Simulation summary

DFT-r2SCAN predicts that LaRu2P2 [I4/mmm] has an average volume per atom of 17.8 Å³/atom.
DFT-PBE gives Zr2Ni [I4/mcm, #140] an average volume per atom of 18.5 Å³/atom. Experiment gives it a volume of 18.32 Å³/atom (diffraction).
PET-MAD-S 1.6 (machine-learned potential) predicts that K3IO [Pm-3m, #221] has an average volume per atom of 29.6 Å³/atom. In the lab, it shows a volume of 29.49 Å³/atom (diffraction).
DFT-PBE gives TaW2Mo [Pmmm] an average volume per atom of 16.5 Å³/atom.
GFN1-xTB (tight binding) predicts that In2GaN3 [P-3m1, #164] (under biaxial strain of +1% in the (0001) plane) has an average volume per atom of 13.2 Å³/atom.
DFT-PBEsol predicts that hexagonal rhenium diboride [P6_3/mmc, #194] (under 12 GPa) has an average volume per atom of 8.7 Å³/atom. When ReB2 (P63/mmc) at ambient pressure is measured, the volume is 9.08 Å³/atom (diffraction).
DFT-r2SCAN predicts that TaIrCo2 [P4/mmm, #123] has an average volume per atom of 12.8 Å³/atom.
DFT (LDA) gives CrW [Pm-3m, #221] an average volume per atom of 13.2 Å³/atom.